When TaNbMo2As4 in Pm (-2.4% biaxial strain in the (001) plane) is calculated with DFT-PBE, the V/N is 16.8 A^3/atom.
We ran PBE+U on V2BiO6 in P42/mnm and found that its a-axis length is 4.752 Å and its lattice constant c is 9.555 Å.
When ScPbAsBr2 in P-6m2 is calculated with r2SCAN+rVV10, the crystal density is 4.233 g cm⁻³, the mean distance to the closest neighbouring atom is 2.863 Å, the a-axis length is 4.348 Å, the lattice constant c is 11.66 Å and the ⟨dNN⟩ (As site, 3-fold coordination) is 2.511 Å.
When ordered GeSe0.75Te0.25 in Pm (-2.4% biaxial strain in the (001) plane) is calculated with r2SCAN+rVV10, the strain-induced change in total energy is 9.011 meV/atom and the mean biaxial stress (tension positive) is -2.461 GPa.
In the lab, MnSb (P63/mmc) shows a saturation moment per atom of 1.76 μB (0 K). When NiAs-type MnSb (spins alternating (10-10) planes) is calculated with MS2, the magnetic moment per atom is 0.00 Bohr magnetons per atom.
We ran rev-vdW-DF2 on MoVSe4 in P-6m2 and found that its magnetic moment per atom is 0.13 Bohr magnetons per atom.
When WTeO6 in P4/mbm is calculated with DFT-PBEsol, the calculated minimum vertical band gap is 0.721 eV.
We ran DFT-PBEsol on Au9InSn2 in P2 (+3.6% biaxial strain in the (001) plane, other dimensions held) and found that its N(E) within ~0.4 eV of EF is 0.329 states/eV per atom and its mean biaxial stress (tension positive) is 7.589 GPa.
When Pb3Ge2Sn in P3m1 is calculated with DFT-PBE, the N(E) within ~0.2 eV of EF is 0.199 states/eV per atom.
Experimentally, TaVO5 (Pnma) has a volume of 16.19 Å³/atom (diffraction). When TaVO5 in Cmcm is calculated with DFT-PBEsol, the V/N is 16.0 A^3/atom.
When AgBiAsI in R3m is calculated with PBE+D3(BJ), the lowest zone-centre optic mode frequency (negative when imaginary) is 52.75 cm-1.
We ran DFT (LDA) on Ca2NBr in R-3m (+2.25% biaxial strain in the (0001) plane, other dimensions held) and found that its calculated minimum vertical band gap is 2.427 eV.